Computed values

ErCd4 (space group Imma) was studied in r2SCAN, where its atomic volume equals 22.7 Å³/atom.

cubic Al2CoMn (space group Fm-3m) (spin-restricted) was studied in r2SCAN, where its atomic volume equals 11.7 Å³/atom.

Within r2SCAN, tetragonal Sc5Sb4S (space group I4/mmm) is found to have an atomic volume of 24.0 Å³/atom.

Within r2SCAN, tetragonal Sn2Mg4Ba (space group P4_2/mnm) is found to have an atomic volume of 27.6 Å³/atom.

Within PBEsol, MnP-type VAs is found to have an atomic volume of 14.7 Å³/atom.

Within r2SCAN, fluorite-type PtGa2 (space group Fm-3m) is found to have an atomic volume of 17.4 Å³/atom. Measurements on it find a volume of 17.21 Å³/atom (diffraction).

tetragonal Ga2MgTe4 (space group I-4) was studied in r2SCAN+rVV10, where its atomic volume equals 31.9 Å³/atom.

Within r2SCAN, tetragonal CuY5Te4 (space group I4/m) is found to have an atomic volume of 28.4 Å³/atom.

Within r2SCAN, monoclinic ordered CuAlTe1.5S0.5 (space group C2) is found to have an atomic volume of 24.9 Å³/atom.

Within HSE06, Co2Si-type Sr2Ge is found to have an atomic volume of 33.9 Å³/atom. When it is measured, the volume is 33.67 Å³/atom (diffraction).

orthorhombic SiAs2 (space group Pnma) was studied in r2SCAN+D4, where its atomic volume equals 23.5 Å³/atom. Experiment gives SiAs2 (Pa-3) a volume of 18.21 Å³/atom (diffraction).

Within r2SCAN, trigonal ordered Sn0.75Ge0.25O2 (space group P3_221) is found to have an atomic volume of 15.8 Å³/atom.

Within r2SCAN, Sr3TiO5 (space group Pmmn) is found to have an atomic volume of 14.7 Å³/atom.

orthorhombic Sn3TlSr4 (space group Pmm2) was studied in r2SCAN, where its atomic volume equals 35.2 Å³/atom.

orthorhombic La4GeTe3 (space group Cmmm) was studied in r2SCAN+rVV10, where its atomic volume equals 33.2 Å³/atom.

monoclinic In4HgTe2Se (space group P2/m) was studied in HSEsol, where its atomic volume equals 27.0 Å³/atom.

tetragonal SnZnTl2S4 (space group I-42m) was studied in r2SCAN+rVV10, where its atomic volume equals 24.3 Å³/atom.

Within r2SCAN, orthorhombic Co2Tb2Ge (space group Cmmm) is found to have an atomic volume of 19.2 Å³/atom.

Within HSE06, KGeIO6 (space group P312) is found to have an atomic volume of 14.8 Å³/atom.

Within r2SCAN, FeZn7 (space group Fm-3m) is found to have an atomic volume of 13.6 Å³/atom.

Within r2SCAN, delafossite ScAgO2 is found to have an atomic volume of 13.8 Å³/atom.

Within r2SCAN, MgGeO3 ilmenite is found to have an atomic volume of 9.7 Å³/atom. In the lab, MgGeO3 (R-3) shows a volume of 9.67 Å³/atom (diffraction).

RuRh4 (space group R-3m) was studied in optB86b-vdW, where its atomic volume equals 13.7 Å³/atom.

Within r2SCAN, tetragonal GaRhSc2 (space group P4/mmm) is found to have an atomic volume of 17.7 Å³/atom.

cubic SnCo2Sc (space group Fm-3m) was studied in r2SCAN, where its atomic volume equals 15.0 Å³/atom. Experiment gives it a volume of 14.81 Å³/atom (diffraction).

Within r2SCAN+rVV10, hexagonal Hf2Sc3Sb3 (space group P6_3/mcm) is found to have an atomic volume of 22.2 Å³/atom.

monoclinic NpCuTe2 (space group P2_1/c) was studied in r2SCAN, where its atomic volume equals 27.1 Å³/atom.

Within r2SCAN, orthorhombic SnZnAg6 (space group Pmm2) is found to have an atomic volume of 17.6 Å³/atom.

Within r2SCAN, rhombohedral Ac2S3 (space group R-3c) is found to have an atomic volume of 32.9 Å³/atom.

Ca3Al2O6 (space group P1) was studied in r2SCAN, where its atomic volume equals 15.0 Å³/atom. When Ca3Al2O6 (Pm-3m) is measured, the volume is 13.43 Å³/atom (diffraction).

trigonal Ti4Li2O9 (space group P-3c1) was studied in HSE06, where its atomic volume equals 10.0 Å³/atom.

scheelite-type TcAgO4 was studied in r2SCAN+rVV10, where its atomic volume equals 13.1 Å³/atom. Experiment gives TcAgO4 (I41/a) a volume of 13.84 Å³/atom (100 K, diffraction).